Calculated properties

| Crystal | Space group | System | Method | Remark | Result | measured |
|---|---|---|---|---|---|---|
| tetragonal ZrCuBaO<sub>4</sub> | #107 | at a pressure of 4 GPa | PBEsol | - | cell volume per atom 13 Å^3/atom | - |
| zinc-blende MoN | - | - | PBE | - | ΔE<sub>f</sub> -0.1 eV atom⁻¹ | MoN (phase not stated): formation enthalpy = -70 kJ/mol |
| PtO<sub>2</sub> | - | sheet, strained +1.6% along both in-plane axes | PBEsol | - | energy relative to the unstrained structure 7.422 meV/atom; average in-plane stress σ<sub>2D</sub> (+ tensile, − compressive) 2.801 N/m | - |
| tetragonal ordered MgSn<sub>0.5</sub>Si<sub>0.5</sub>N<sub>2</sub> | #82 | biaxial ε<sub>∥</sub> = +3%, (100) plane | LDA | doubtful | directional harmonic mean hole mass ⟨1/m<sub>h</sub>*⟩⁻¹ 1.124 m0 | - |
| rhombohedral ZrHfAl<sub>4</sub>C<sub>5</sub> | #160 | biaxial ε<sub>∥</sub> = -2%, (11-20) plane | PBE | - | calculated bandgap 0.0 eV | - |
| MgNiO2 | P-3m1 | - | MACE-MPA-0 (machine-learned potential) | - | polycrystalline transverse sound velocity 4.627 km/s; Debye temperature Θ<sub>D</sub> from the average sound velocity 716.9 K | - |
| rhombohedral Na<sub>3</sub>H<sub>6</sub>TaO<sub>7</sub> | #146 | biaxial ε<sub>∥</sub> = +2.4%, (0001) plane | PBE | - | out-of-plane strain ε<sub>⊥</sub> for the (0001) orientation -1.019 % | - |
| orthorhombic BiGaNi<sub>2</sub> | #26 | uniaxially strained by +2.4% along [001] | LDA | - | cell volume per atom 16 Å^3/atom | - |
| rhombohedral Al<sub>4</sub>C<sub>2</sub>Ge | #160 | at a pressure of 3 GPa | PBE | doubtful: the k-mesh, or the interpolation on it, may be too coarse | length of lattice vector a 3.198 Å; c-axis lattice parameter 33.77 Å; minimum first-shell coordination distance d<sub>min</sub> of Al 1.875 Å; maximum first-shell bond length around aluminum 2.367 Å | - |
| trigonal Cd<sub>2</sub>AsI | #156 | - | AM05 | - | C44 3.08 GPa | - |
| trigonal Mg<sub>3</sub>Sb<sub>2</sub> | #164 | - | SevenNet-0+D3(BJ) (machine-learned potential) | - | lowest optical-branch frequency at the BZ center (negative for an imaginary mode) 76.97 cm-1 | - |
| trigonal Al<sub>2</sub>InSb<sub>3</sub> | #156 | - | PBE | - | bulk modulus B 45 GPa | - |
| tetragonal Mn<sub>2</sub>CsB<sub>2</sub> | #139 | - | PBE | - | mass density 4.465 g cm⁻³; nearest-neighbor distance averaged over all atoms 2.375 Å; length of lattice vector a 3.870 Å; c-axis lattice parameter 13.13 Å; B-site bond length averaged over the 4 nearest neighbours 2.016 Å | - |
| orthorhombic ZrSrO<sub>3</sub> | #62 | -3% strain along [010], no Poisson relaxation | PBEsol | - | calculated min. direct gap 3.833 eV | - |
| 2H-SiC | #186 | - | PET-OMat-S (machine-learned potential) | - | total-energy difference E − E_P3m1 5.93 meV/atom | - |
| rhombohedral Co<sub>3</sub>PdSi<sub>4</sub> | #146 | - | GFN1-xTB (tight binding) | - | Hill-averaged shear modulus G<sub>H</sub> 54.81 GPa; E<sub>Hill</sub> 147.8 GPa; C11 243.1 GPa; C12 135.8 GPa; C13 126.1 GPa; C33 210.4 GPa | - |
| NdRu3Si2 | P6/mmm, #191 | - | PBE | - | cell volume per atom 17 Å^3/atom | - |
| orthorhombic Zn<sub>5</sub>Ni<sub>7</sub>C<sub>3</sub> | #51 | - | PBE | - | net magnetization 0.0 μ_B/atom | - |
| monoclinic Pt<sub>3</sub>PdGe<sub>2</sub>Si<sub>2</sub> | #6 | - | LDA | - | electronic density of states near the Fermi level (within about 0.2 eV) 0.265 states/eV per atom | - |
| SnSi2C3 | Cmc21 | - | PBE0@PBE | - | calculated min. direct gap 4.055 eV | - |
| 2H-SnS<sub>2</sub> | #164 | at a pressure of 1.5 GPa | PBE+D3(BJ) | without LO-TO splitting | highest Γ-point phonon frequency 336 cm-1 | SnS2 (P-3m1) at ambient pressure: highest zone-centre phonon = 339 cm⁻¹ (single crystal, room-temperature far-infrared reflectivity) |
| monoclinic NiPt<sub>3</sub>Si<sub>4</sub> | #6 | biaxial ε<sub>∥</sub> = -1%, (001) plane | PBE | - | electronic density of states near the Fermi level (within about 0.2 eV) 0.290 states/eV per atom; energy relative to the unstrained structure 2.567 meV/atom; avg. in-plane stress (+ = tension) -2.757 GPa | - |
| TiMoHf<sub>2</sub>S<sub>8</sub> | - | sheet | PBEsol | - | electronic density of states near the Fermi level (within about 0.2 eV) 0.456 states/eV per atom; spin polarization near the Fermi level 9.74 %; largest on-site spin moment 0.349 μ_B | - |
| trigonal Al<sub>3</sub>P<sub>2</sub>As | #156 | - | PBE | - | electron effective mass 0.33 m0 | - |